Calculated properties

* CdBr2 (P3m1): DFT (LDA) volume 26 Å3/atom
* Cs3RbPd2TeSe3 (P1): DFT-r2SCAN calculated band gap Eg 1.1 eV
* La₄P₃Se (I4/mmm, no. 139), cell parameters taken from Y₄P₃Se: DFT-HSE06 density of states within about 0.2 eV of the Fermi energy 0.189 states/eV per atom
* Te2Se (R3m): HSEsol calculated min. direct gap 0.927 eV
* In2AuSn2 (P3m1): DFT-PBEsol heat of formation -0.1 eV/atom
* Ga₂MgS₃Se (P1, no. 1): DFT (LDA) calculated min. direct gap 2.296 eV
* L12 Rh₃Ta: DFT-r2SCAN volume 14 Å3/atom; vs expt.: volume = 14.38 Å³/atom (diffraction)
* SnPb₇Se₈ (Fm-3m, no. 225): r2SCAN0 calculated min. direct gap 1.058 eV